LaCo3B (space group Imma)
functional: r2SCAN
magnetization M: 0.73 μB per atom

V5WRu4 (space group P4/mmm)
functional: r2SCAN
resistivity × MFP, worst axis: 12.3 ×10⁻¹⁶ Ω m²
spin polarization of the current: 29 %

In2SnMoO8 (space group Cmmm)
functional: r2SCAN
theoretical band gap: 1.27 eV

AgGa4Te7 (space group Pmn2_1)
functional: HSE06
theoretical band gap: 0.47 eV

Sr11Os4O24 (space group I4_1/a)
functional: r2SCAN
Bader partial charge averaged over Sr sites: 1.63 e
Bader partial charge averaged over Os sites: 2.64 e
Bader partial charge averaged over O sites: -1.19 e

EuMgCd (space group P-62m)
functional: r2SCAN
Eu local moment: 6.99 Bohr magnetons
Mg local moment: 0.03 Bohr magnetons

Ni3TeO6 (space group P2_1/c)
functional: r2SCAN+U
cell volume per atom: 10.3 A^3/atom
measured: Ni3TeO6 (R3): volume 10.34 Å³/atom (diffraction)

MgIr2Ge (space group Cmcm)
functional: r2SCAN
C_abs/V of a small sphere in water (400–700 nm): 16 μm²/μm³
C_abs/V of a small sphere in water (700–1350 nm): 5.6 μm²/μm³